DFT results

compound; space group; case; theory; remark; result; observed
Sb2OSe2; P4/nmm; -; HSE06+D3; -; "theoretical direct gap E_g^dir 0.06 eV; theoretical fundamental gap including spin–orbit effects 0.12 eV; theoretical density 6.62 g/cm3; E_hull (compound itself excluded from the hull) 89 meV/atom"; -
Hf2CoIn; Fm-3m; (331) surface; r2SCAN+rVV10; -; vacuum work function 4.32 eV; -
BaSBr; Immm; -; an estimate of Ce³⁺'s light (PBEsol ΔSCF and a learned potential's force constants, scaled to measurement); -; est. Ce(III) 5d-to-4f transition energy in emission 2.58 eV; -
La8NiZn7C8; Cm; -; r2SCAN; -; "modulus of rigidity (G) 13 GPa; Young's modulus E 38 GPa"; -
InCr4Se8; F-43m; (100) slab; PET-MAD; -; MLIP molecular adsorption energy of CH4 (MLIP-relaxed structures) -0.16 eV; -
Na2ZnO2; P2_1/c; (001) slab; r2SCAN; -; surface energy 0.76 J/m²; -
Gd2S3-type Sc2O3; -; without spin polarization; r2SCAN; -; atomic volume 10.3 Å3/atom; Sc2O3 (Ia-3): volume 11.96 Å³/atom (diffraction)
TeBrCl; P2_1/c; -; HSE06; -; "theoretical direct gap E_g^dir 1.15 eV; theoretical fundamental gap including spin–orbit effects 1.25 eV"; -
Ba16PrAg8Sc7O32; I4/mmm; -; HSE06; 4f levels left out; theoretical band gap 3.13 eV; -
CsIn2Br3; Cmcm; -; r2SCAN+rVV10; -; "theoretical density 4.64 g/cm3; E_hull (compound itself excluded from the hull) 75 meV/atom; atomization energy per atom 2.87 eV per atom"; -
V-phase Nb4Ni4Si7; -; (100) slab, without spin polarization; r2SCAN; -; surface energy 1.96 J/m²; -
Si3As4; I-42m; (001) slab; r2SCAN+rVV10; -; ionization potential 5.15 eV; -
ScCoSi; P-62m; -; PBEsol; -; mean formation energy of a set of vacancies 2.22 eV; -
ordered CdSe0.5S0.5; P3m1; -; HSE06; -; theoretical band gap 1.73 eV; -
Pb5Zr4TiO15; Cm; -; derived from HSE06, and from the study of self-trapping (r2SCAN, with the carrier's self-interaction removed), with any spin-orbit correction; -; theoretical band gap (including any spin-orbit correction) minus the self-trapped electron level depth 1.96 eV; -
CeThN2; R-3m; (10-14) slab; r2SCAN+rVV10; -; surface energy 1.23 J/m²; -